Calculated properties

| formula | symmetry | functional | volume [Å³ per atom] | measured |
|---|---|---|---|---|
| GdLu3S6 | P21/m, no. 11 | r2SCAN meta-GGA | 22.2 | volume = 22.55 Å³/atom (diffraction) |